Computed values

| Compound | Space group | Case | Functional | Remark | Result | experiment |
|---|---|---|---|---|---|---|
| gas-phase ion-pair dissociation e⁻ + WCl2Br2 → WCl2Br⁺ + Br⁻ + e⁻ | - | - | r2SCAN-D4//ωB97X-D3(BJ) | not checked against measurements; a ground state's spin is unsure | thermochemical threshold at 0 K 8.09 eV | - |
| CoCl2 on Co(0001) | - | - | detailed balance with unit sticking on RPBE//rev-vdW-DF2 | the same calculation in rev-vdW-DF2 missed its lab check on binding energies | log10(k_d/s⁻¹) for desorption at 200 °C -3.5; log10(k_d/s⁻¹) for desorption at 300 °C 0.0; log10(k_d/s⁻¹) for desorption at 400 °C 2.5 | - |
| α-quartz SiO2 | - | C_Si, charge -1, spin 1/2, about C1 symmetry, nucleus: Si with 4 O at 1.61 to 1.63 Å, 2.65 Å from the atom with the most spin | HSE | this charge is never the stable one; the isotropic part lacks core polarization | smallest-magnitude principal value of the ²⁹Si hyperfine tensor -17.6 MHz; ²⁹Si hyperfine parameter A_2 (principal values ordered by magnitude) -17.8 MHz; silicon-29 hyperfine interaction along the principal axis of strongest coupling -24.1 MHz | - |
| reaction Ni(iPr-amd)* + H* → Ni* + HiPr-amd* on Ni/Si-terminated NiSi(111) | - | HiPr-amd: N,N'-diisopropylacetamidine, iPr-amd: N,N'-diisopropylacetamidinate | RPBE//rev-vdW-DF2 | this method puts whole depositions too far uphill | reaction energy for separately adsorbed reactants and products 0.73 eV | - |
| pristine (0001) face of the α polymorph of Al2O3 | - | ordered monolayer of the carboxylic acid C3H6O2 (R-COOH → RCOO* + H*, R = ethyl, H* on a surface anion), surface density 5.11 molecules per nm², 1 in each cell | optB88-vdW on rev-vdW-DF2 geometries | not checked against measurements | ΔE_rxn per molecule (vs uncoated surface + gas, negative if favourable) -2.50 eV | - |
| amorphous In-Ga-Zn oxide (In:Ga:Zn = 3:1:2) | - | O atom (neighbours Ga at 1.79 Å (which has 4 O), Zn at 1.94 Å (4 O), Zn at 2.05 Å (4 O)), defect-free, quenched sample 4 | HSE06 ΔSCF on r2SCAN geometries | not checked against measurements; a learned potential made the glass | oxygen 1s core-level binding energy minus its mean value in the film without defects 0.10 eV | - |
| NiAl | #221 | (100) slab, outer planes as cut: Al/Ni/Al/Ni at depths of 0.0/1.4/2.9/4.3 Å | rev-vdW-DF2 | not checked against measurements | E_vac − E_F 4.2 eV | NiAl (Pm-3m): work function 4.8 eV (single crystal, (110) face) |
| amorphous InGaZnO_x (In/Ga/Zn molar ratio 2/1/1) | - | Zn atom (neighbours O at 1.92, 1.96, 1.99 and 2.20 Å; H at 1.69 Å; nearest metal Zn at 2.73 Å; 1.69 Å from the defect) at interstitial H (charge -1; as H on metal; nearest metals Zn at 1.7 Å, In at 1.9 Å, In at 2.6 Å, Zn at 2.7 Å and In at 3.0 Å) | r2SCAN ΔSCF | not checked against measurements; a learned potential made the glass; usually not the lowest form at this charge; without the cell's charged background, about 0.2 eV higher per unit of positive charge | zinc 2p core-level binding energy minus its mean value in the film without defects -0.19 eV | - |
| TiSi2 | #70 | V_Si, a shortest, b intermediate, c longest | PBEsol + transition-state theory with r2SCAN vibrations | the same calculation in r2SCAN missed its lab check on diffusion in compounds | log10(D_defect,a / cm² s⁻¹) at 300 °C -6.7 | - |
| wurtzite GaN | P63mc | S on N's site next to a vacancy of N, charge 0, atom: Ga with 2 N at 1.96 to 1.97 Å, 1 S at 2.40 Å and 1 Ga at 2.47 Å, 1.7 Å from the defect | r2SCAN ΔSCF | such values missed their lab check, which had only other elements | ΔE_B(Ga 2p) relative to the perfect crystal -0.21 eV; initial-state component of the gallium 2p XPS chemical shift, referenced to the defect-free host 0.26 eV; final-state relaxation contribution to the Ga 2p BE shift from the perfect-lattice value -0.47 eV | - |
| aqueous Ge-O scission with H3PO4 as the etching species (GeCl(OH)2-OGeH3 cluster for GeO2) | - | 1 M etchant, 3 more waters treated explicitly, associative channel | ωB97M-V/SMD//B3LYP-D4 | this method missed its lab check | G(reactant complex) − G(separated reactants) at 25 °C 15.9 kJ mol⁻¹; first transition-state free energy referenced to the reactants at infinite separation (germanium–oxygen bond formation, 25 °C) 23.1 kJ mol⁻¹; G(first intermediate, adduct) − G(separated reactants) at 25 °C 12.6 kJ mol⁻¹; ΔG‡(TS2, H transfer) measured from the separated reactants at 25 °C 21.3 kJ mol⁻¹; Gibbs energy ΔG of the 2nd intermediate (addition complex) relative to the infinitely separated reactants at 25 °C 19.0 kJ mol⁻¹; relative Gibbs energy of the post-reaction complex (25 °C, separated reactants as zero) 42.5 kJ mol⁻¹ | - |
| Mo–CH2CHCH bond cleavage in adsorbed Mo(CH2CHCH), giving Mo* + CH2CHCH*, on Mo(110) | - | - | RPBE//rev-vdW-DF2 | this method puts whole depositions too far uphill | reaction energy for separately adsorbed reactants and products -0.30 eV | - |
| amorphous InGaZnO_x (In/Ga/Zn molar ratio 2/2/1) | - | 13 non-hydroxyl O atoms (those within 4 Å of the defect) at interstitial H (charge +1; as a hydroxyl; nearest metals In at 2.5 Å, In at 2.7 Å, In at 2.7 Å, In at 2.7 Å and Zn at 2.7 Å) | r²SCAN | not checked against measurements; a learned potential made the glass; includes a lasting rearrangement of the glass; without the cell's charged background, about 0.2 eV higher per unit of positive charge | initial-state contribution to the mean oxygen 1s binding-energy shift from the same atoms in the absence of the defect -0.01 eV | - |
| amorphous In-Ga-Zn oxide (In:Ga:Zn = 1:1:2) | - | O atom (bonded to 3 In and 1 Zn; 3.18 Å from the defect) at interstitial H (charge +1; as a hydroxyl; nearest metals Ga at 2.4 Å, Zn at 2.6 Å, Zn at 2.8 Å, Ga at 2.8 Å and In at 3.0 Å) | r²SCAN | not checked against measurements; a learned potential made the glass; without the cell's charged background, about 0.2 eV higher per unit of positive charge; with the core hole its sign may differ | initial-state O 1s core-level binding energy shift relative to the O average in the defect-free film 0.28 eV; ΔE_B(O 1s, initial state) with respect to the same site in the defect-free cell 0.02 eV | - |
| Pb2P3O10 | #8 | DFT-r2SCAN optimised structure, c_0 < a_0 < b_0 | HSE | - | ρ×λ figure of merit (constant mean free path, from the isotropic average of the conductivity tensor) 45.7 ×10⁻¹⁶ Ω m² | - |
| bromine adatom layer on the silicon-terminated Mo3Si(110) surface | - | A = 1.35 nm² | RPBE//rev-vdW-DF2 | not checked against measurements; at best metastable in rev-vdW-DF2 | integral formation energy per adsorbate at 11.8 nm⁻², referred to gaseous Br2 -0.27 eV | - |
| bare W(110) | - | reaction Hf(MeCp)2Me(OMe) → C14H19HfO* + H* (by C-H scission; Hf(MeCp)2Me(OMe) = methoxo(methyl)bis(methylcyclopentadienyl)hafnium) at a full inhibitor layer of acetylacetone (enol) (bound by Hacac → C5H7O2* + ½ H2; 2.7 per nm²), 1.48 nm² cell | r2SCAN+rVV10 | an unconfirmed saddle | d_TS(C–H), reacting atoms 1.63 Å; d_TS(H–W), reacting atoms 2.38 Å; d_TS(C–W), reacting atoms 2.49 Å | - |
| reaction La(SiH3)Cl2(g) → La(SiH3)Cl(g) + Cl(g) | - | - | ωB97M-V//ωB97X-D3(BJ) | not checked against measurements | bond dissociation energy at 0 K 5.38 eV | - |
| TiSi | #62 | (110) slab, outer planes as cut: Ti/Ti/Si/Si at depths of 0.0/0.5/0.9/1.2 Å, axes: 6.5 × 3.6 × 5.0 Å | r2SCAN+rVV10//rev-vdW-DF2 | not checked against measurements | E_vac − E_F 3.5 eV | - |
| one Nb atom on free-standing monolayer 1H-WS2 with a vacancy of one W and three of its S neighbours (cut from the upper face) | - | - | r2SCAN+rVV10 | this method missed its lab check | E_b at the lowest-energy site, relative to the free atom (positive = bound) 8.79 eV; saddle-point energy for passing through, measured from the free-atom limit -8.01 eV; formation energy at the most stable site, referenced to bulk Nb -2.03 eV; E_f of the penetration transition state (μ_Nb = bulk Nb) -1.25 eV; energy at the most stable site relative to an adatom on the pristine sheet -6.72 eV; energy difference between the penetration transition state and an adatom on the pristine sheet, positive if the transition state is higher -5.95 eV | - |
| a-SiCN:H with 21 at.% H (modeled as Si46N32C26H28) | - | one HF molecule, lowest-energy interstitial site of one cell, centre 2.01 Å from the nearest pristine host atom, shortest contact with the host H···N 1.62 Å | PBE0-D3(BJ) on r2SCAN+rVV10 geometries | not checked against measurements; the glass is a bond-switching model; for the intact gas, which may also react with the glass | E(host + dissolved gas) − E(host) − E(free gas) -0.65 eV | - |
| 2-atom Pt cluster on the bare, p(2×2)-reconstructed Ge(100) surface with buckled dimers | - | minimum-energy geometry found, adsorbate–surface reaction allowed | HSE06+D3(BJ)//r2SCAN+rVV10 | the same calculation in r2SCAN+rVV10 missed its lab check; an atom lies within the surface; may include a change of the surface itself; it reacts with the surface, and a lower structure may well be missing; the program warned about an electronic state | E_b = [n E_adatom/slab − E_cluster/slab − (n − 1) E_slab]/n 0.43 eV | - |
| copper at the coincidence-lattice interface between the (110) face of Mo and the (001) face of TiN | - | substituting on the most open Mo site, one solute atom per 0.84 nm², matched at 12:10 surface cells, rotated by 26.2°, TiN strained by -1.9% and -4.1% | r²SCAN | not checked against measurements; an idealized interface, with no sites tried inside the TiN | E_seg vs. substitutional solute in bulk Mo (E_seg < 0: segregation favored) -0.42 eV | - |
| amorphous Si3N4 with 4.3 NH2 and 4.3 NH per nm² | - | MoO2Cl2 adsorbed on a full inhibitor layer of acetylacetone (enol) (bound by Hacac + NH2* → C5H7O2* + NH3; 3.4 per nm²), less one molecule per cell,, 1.16 nm² cell | rev-vdW-DF2//r2SCAN+rVV10 | not checked against measurements; one patch of a glass that a learned potential made; the slab has a lower form | adsorption energy of the intact molecule, negative when bound -0.82 eV | - |
| a-InGaZnO4 with a surface OH coverage of 6.9 per nm² | - | reaction Ru(tmm)(CO)3 → Ru(tmm)(CO)2* + CO (Ru(tmm)(CO)3 = tricarbonyl(trimethylenemethane)ruthenium) at a full inhibitor layer of (dimethylamino)trimethylsilane (bound by SiMe3(NMe2) + H* → SiC3H9* + C2H7N; 3.4 per nm²), less one molecule per cell,, A = 1.16 nm², P = 10 Pa | transition-state theory on optB88-vdW//r2SCAN+rVV10 | not checked against measurements; from a constrained structure, not a true saddle; one patch of a glass that a learned potential made; the slab has a lower form; with estimated vibrations | base-10 logarithm of the per-site net rate in s⁻¹ at 150 °C, assuming no competing reactions -21.0; base-10 logarithm of the per-site net rate in s⁻¹ at 250 °C, assuming no competing reactions -17.1; base-10 logarithm of the per-site net rate in s⁻¹ at 350 °C, assuming no competing reactions -14.4 | - |
| CaNi2As2 | I4/mmm | r2SCAN structure | GGA-PBEsol | - | ⟨v_F⟩ 5.54 ×10⁵ m/s | - |
| gas-phase reaction ZrCl4(NH2Me) → ZrCl4 + MeNH2 | - | - | a collision-limit estimate on CCSD(T)//PBE0-D3(BJ) | not checked against measurements | maximum possible log10 k∞ at 200 °C, k∞ in s⁻¹ 5.9; maximum possible log10 k∞ at 300 °C, k∞ in s⁻¹ 7.9; maximum possible log10 k∞ at 400 °C, k∞ in s⁻¹ 9.3 | - |
| anion-doped polar o-HfO2 with 3.12% of the anion sites occupied by N and 1.56% of the O sites vacant as charge compensation | - | (111) film under 0% biaxial epitaxial strain, Hf32O61N2 cell | r2SCAN+rVV10 | - | average Z*_Born(Hf) 5.16 e; average Z*_Born(O) -2.60 e; average Z*_Born(N) -3.05 e | - |
| gaseous HfCp2Cl2 | - | name: dichlorobis(cyclopentadienyl)hafnium | binary-encounter-Bethe (BEB) theory on Hartree-Fock orbitals with an ωB97M-V threshold | not checked against measurements; Hartree-Fock's electronic state may differ from DFT's | total electron-impact ionization cross section Q_ion(10 eV) 0.370 Å²; total electron-impact ionization cross section Q_ion(12 eV) 1.63 Å²; total electron-impact ionization cross section Q_ion(15 eV) 4.95 Å²; total electron-impact ionization cross section Q_ion(20 eV) 11.5 Å²; total electron-impact ionization cross section Q_ion(30 eV) 21.1 Å²; total electron-impact ionization cross section Q_ion(50 eV) 29.0 Å² | - |
| the gas-phase dissociative electron attachment e⁻ + Si3Cl8 → SiCl3SiClSiCl3 + Cl⁻ | - | parent molecule: octachlorotrisilane | B2GP-PLYP-D3(BJ)//ωB97X-D3(BJ) | not checked against measurements | thermochemical threshold at 0 K 0.91 eV | - |
| fluorinated monoclinic HfO2(-111), with 18.3 F per nm² | - | reaction HfCl* + F* + HCl(g) → HfCl2* + HF(g) at a top Hf atom (originally bonded to already come out onto the surface, 6.3 Å from its site, and has 6 F), in a rebuilt form of the surface, 1.31 nm² cell | rev-vdW-DF2//r2SCAN+rVV10 | not checked against measurements; the surface has many rebuilt forms, and lower ones may exist; the surface is metastable, as it has a lower form | ΔE of ligand uptake 0.26 eV | - |
| gas-phase insertion reaction of SiCl2 with SiBr4 giving SiBr3SiBrCl2 | - | - | ωB97X-D3(BJ) | - | interatomic distance of the former Si–Br bond in the product 3.65 Å; Si-Br Mayer BO (cleaved bond, product) 0.03; Si-Si distance (new bond in the product) 2.30 Å; Si-Si Mayer bond order (new bond in the product) 0.91; product Si-Br bond length (bond formed by the reaction) 2.19 Å; Mayer bond order between the newly bonded Si and Br atoms in the product 1.23 | - |